{"formula": "V", "sg": "Pm-3n, cubic", "xc": "PBEsol", "volume [Å³/atom]": 13.2, "lab value": "V (Im-3m): volume 13.73 Å³/atom (diffraction)"}
{"formula": "Cs2 F6 Pb1", "sg": "Fm-3m, cubic", "xc": "r2SCAN", "volume [Å³/atom]": 21.9}
{"formula": "C1 Ge1 Sn6", "sg": "R3m, rhombohedral", "xc": "PBEsol", "volume [Å³/atom]": 29.0}
{"formula": "Be1 Ge2 Hg1 N4", "sg": "C222, orthorhombic", "xc": "PET-MAD-S 1.6 (machine-learned potential)", "volume [Å³/atom]": 16.2}